theta-aluminium oxide, uniaxially strained by +0.8% along [100] | r2SCAN (remark: without LO-TO splitting) | top zone-centre optical mode 848 1/cm; vs experiment: unstrained Al2O3 (corundum, R-3c): highest zone-centre phonon 751 cm⁻¹ (ceramic, Raman backscattering)
FeMnHfP₂ [F222, No. 22] | MACE-MPA-0 (machine-learned potential) | Γ-point frequency of the computational cell's topmost phonon branch 383.4 1/cm
half-Heusler CoNbGe | r2SCAN | V/N 15.2 A^3/atom
RhAuMnHf [F4̄3m, No. 216], lattice fixed to that of HfMnRuRh | SCAN | computed band gap 0.00 eV